C7H2Ag2O6 (C2/c): calculated and measured properties

Volume: calculated: r2SCAN+rVV10 10.47 Å³/atom | experiment: 11.17 Å³/atom (296 K, diffraction)